Compound & Symmetry & System & Theory & Remark & Result & experiment \\
\hline
IrPtGe & F-43m & neutral Pt interstitial, 24-atom cell, from the pure elements & PET-MAD-S 1.6 (machine-learned potential) & - & E_form 2.87 eV & - \\
Ag2HgGeS3Se & Cm & (0 1 0)-oriented surface, 11.9 Å film & rMS-RPBEl & - & theoretical direct gap Eg,dir 1.110 eV & - \\
MoZn3 & Pm-3m & (1 1 1)-oriented surface, 4.4 Å film & PBEsol & doubtful & near-Fermi-level density of states (DOS, window half-width ≈ 0.2 eV) 1.136 states/eV per atom & - \\
SrIn2Bi & Pmmn & (1 0 0)-oriented surface, 9.7 Å film & HSE06 & - & E_vac − EF 3.52 eV & - \\
Rh5Zn4Si & P4/mmm & (110) surface, 4.2 Å film & EV93 & doubtful & near-Fermi-level density of states (DOS, window half-width ≈ 0.2 eV) 1.042 states/eV per atom & - \\
Hf4AgPd3Cu4 & I4mm & - & r2SCAN & - & bulk modulus K 158 GPa & - \\
Sc2Cu2Zn3 & C2/m & (1 0 0)-oriented surface, 12.5 Å film & vdW-DF3-opt1 & doubtful: it includes the strain energy of another functional's geometry & surface energy σ 1.57 J/m^2 & - \\
TiNbMnRu & P4mm & - & r2SCAN & - & heat of formation -0.38 eV per atom & - \\
L12 ZrAl3 & Pm-3m & - & PET-OMat-S (machine-learned potential) & - & mean atomic volume 17.3 A^3/atom & ZrAl3 (I4/mmm): volume 17.34 Å³/atom (diffraction) \\
Ni4Cu3Zn & I4/mmm & (1 0 0)-oriented surface, 4.0 Å film & r2SCAN & - & nearest-neighbor distance averaged over all atoms 2.390 Å; z_max − z_min of the slab's atomic positions 2.831 Å; closest atom–atom distance 2.363 Å & - \\
PtPdAgAl & P4mm & Cd_Al, 1 in 8 & optB88-vdW & - & near-Fermi-level density of states (DOS, window half-width ≈ 0.4 eV) 0.270 states/eV per atom & - \\
cadmium(II) telluride & Pnma & (0 0 1)-oriented surface, 7.7 Å film & TPSS & doubtful: the cells may differ in a second way, such as a distortion that only some of them made, so their differences needn't come from the stated change & theoretical direct gap Eg,dir 1.618 eV & bulk CdTe (F-43m): band gap 1.5 eV (bulk) \\